Computed values

Within rev-vdW-DF2, trigonal ordered GaTe$_{0.5}$S$_{0.5}$ (#164) (ordered P$\bar{3}$m1 structure with 0% unlike-atom pairs) is found to have a volume of 26.1 A^3/atom.
orthorhombic MgHg$_{2}$Zn$_{2}$S$_{5}$ (#20) was studied in r2SCAN+D3(BJ) (remark: doubtful: it includes the strain energy of another functional's geometry), where its enthalpy of formation equals -0.82 eV/atom.
LaScAl2O6 (P-3m1) (+1.5% uniaxial strain along [11-20]) was studied in QSGW, where its calculated smallest direct gap equals 6.969 eV and its median energy of optical excitations equals 12.87 eV.
FeGe2 (P4/mmm) (spins ferromagnetic) was studied in MS0 (remark: doubtful), where its enthalpy of formation equals -0.06 eV/atom.
Within hybrid DFT (HSE06), tetragonal Sc$_{2}$NiCu$_{2}$ (#139) is found to have a volume of 15.4 A^3/atom.
tetragonal Gd$_{2}$O$_{3}$ (#115) was studied in SevenNet-l3i5 (machine-learned potential), where its enthalpy of formation equals -3.27 eV/atom. When Gd2O3 (Ia-3) is measured, the formation enthalpy is -1819.6 kJ/mol, or -3.7718 eV/atom (298.15 K).
rhombohedral CH$_{6}$BF$_{4}$N$_{3}$ (#160) (at p = 2 GPa) was studied in PBEsol+D3(BJ), where its conduction-band effective mass equals 2.08 m_0.
trigonal ordered In$_{0.25}$Ga$_{0.75}$P (#156) ((10$\bar{1}$0) biaxial strain, ε = -2%) was studied in rev-vdW-DF2, where its calculated band gap equals 0.62 eV.
tetragonal Rb$_{2}$KNbO$_{4}$ (#121) was studied in vdW-DF2, where its orientationally averaged effective hole mass (harmonic average) equals 3.381 m_0.
Within rSCAN, tetragonal Os$_{2}$PO$_{5}$ (#141) is found to have an enthalpy of formation of -1.10 eV/atom.
Ba2ZnMg (Imm2) was studied in PET-OMat-S (machine-learned potential), where its K$_{0}$ equals 17 GPa.
hexagonal UReB$_{3}$ (#194) was studied in optB86b-vdW, where its volume equals 11.3 A^3/atom. Measurements on it find a volume of 11.40 Å³/atom (diffraction).
Within hybrid DFT (HSE06), trigonal GaSiO$_{3}$ (#162) is found to have a calculated smallest direct gap of 5.409 eV and an orientationally averaged effective hole mass (harmonic average) of 0.590 m_0.
orthorhombic ordered Hf$_{0.25}$Ti$_{0.75}$O$_{2}$ (#71) was studied in GFN1-xTB (tight binding) (remark: doubtful), where its conduction-band effective mass equals 1.97 m_0.
Within r2SCAN+D3(BJ), hexagonal MgSe$_{2}$ (#194) (remark: doubtful: the cell's symmetry or starting geometry may have kept it from a lower structure) is found to have a volume of 22.4 A^3/atom.
Within DFT-PBEsol, cubic SrVF$_{6}$ (#225) is found to have an enthalpy of formation of -3.29 eV/atom.
Within HSE06+D3(BJ), triclinic C$_{16}$H$_{11}$ClO (#1) ((001) biaxial strain, ε = -0.5%) is found to have a calculated band gap of 3.05 eV.
Within SevenNet-l3i5 (machine-learned potential), rhombohedral ordered Cd$_{0.5}$Hg$_{0.5}$S (#160) (under biaxial strain of +1.5% in the (10$\bar{1}$0) plane, other dimensions fixed) is found to have an elastic strain energy of 4.187 meV atom⁻¹ and an average of the two in-plane principal stresses (tension taken as positive) of 1.625 GPa.
Within hybrid DFT (HSE06), hexagonal ScAuAl (#190) ((10$\bar{1}$0) biaxial strain, ε = +0.8%) is found to have an electronic DOS in a window of about ±0.4 eV centered on the Fermi energy of 0.350 states/eV per atom and an average of the two in-plane principal stresses (tension taken as positive) of 1.476 GPa.
Within r2SCAN+D3(BJ), tetragonal AgCdAsS$_{4}$ (#82) is found to have a conduction-band effective mass of 0.33 m_0.
Cd3MnS2Se2 (R-3m) was studied in DFT-PBEsol, where its calculated band gap equals 0.00 eV.
triclinic C$_{14}$H$_{16}$Cu$_{2}$N$_{8}$S$_{4}$ (#2) was studied in DFT (LDA), where its net spin moment equals 0.05 Bohr magnetons per atom.
tetragonal Ca$_{2}$AlGaN$_{2}$ (#119) was studied in hybrid DFT (HSE06) (remark: doubtful: it includes the strain energy of another functional's geometry), where its relative energy E$_{rel}$ (reference: P4mm ordering) equals 3.370 meV atom⁻¹.
tetragonal Zr$_{4}$Nb$_{4}$Mo (#139) was studied in PBEsol+DMFT, where its largest long-lived d-shell local moment in the paramagnetic state equals 0.153 μ_B, its largest equal-time local magnetic moment of any d shell equals 1.758 μ_B and its quasiparticle mass enhancement equals 1.074.